| Compound | Symmetry | System | experiment | Method | Remark | Net moment [μB per atom] |
|---|---|---|---|---|---|---|
| orthorhombic FeCoNi4 | Pmm2 | - | - | r²SCAN | - | 1.26 |
| tetragonal TaPd2Ni | P4/mmm | -3.6% biaxial strain in the (001) plane, other dimensions held | - | LDA | - | 0.00 |
| LiMgPdSn-type CrFeCoGa | - | - | saturation moment per atom = 0.5175 μB (cubic quaternary Heusler, LiMgPdSn type, 8 K, magnetisation isotherm) | SCAN | doubtful: the cells may be in different spin or electronic states, so their differences needn't come from the stated change | 0.92 |
| rhombohedral BaCrF6 | R-3m | - | - | r²SCAN | - | 0.25 |
| tetragonal ScCuMnGe2 | I-4m2 | - | - | r²SCAN | - | 0.71 |
| hexagonal SnFe3Ge2 | P6/mmm | - | - | r²SCAN | - | 1.10 |
| Fe3Co4Ge | P4/mmm | - | - | HSE | - | 2.00 |
| orthorhombic LuHf2Ir3Co3In3 | Imm2 | - | - | r²SCAN | not the ground state | 0.20 |
| tetragonal Fe3Si4 | I4/mmm | - | - | r²SCAN | - | 0.29 |
| tetragonal MnCo3Al2 | P4/mmm | - | - | r2SCAN+SOC | - | 0.78 |
| rhombohedral FePtF6 | R-3 | on the lattice of CuPtF6 | - | r²SCAN | - | 0.50 |
| hexagonal AuNiO2 | P6_3/mmc | on the lattice of AuRhO2 | - | r2SCAN-L | - | 0.25 |
| rhombohedral CdHg2Mn2O5 | R3m | on the lattice of CdHg2Zn2O5 | - | r2SCAN+rVV10 | - | 0.94 |
| cubic VF3 | Pm-3m | - | - | optB88-vdW | - | 0.50 |
| cubic Fe7Pt | Im-3m | on the lattice of Fe7Ni | - | HSE | - | 2.58 |
| tetragonal CoNiTe2O2 | P4mm | -1.2% biaxial strain in the (001) plane | - | TASK | - | 0.52 |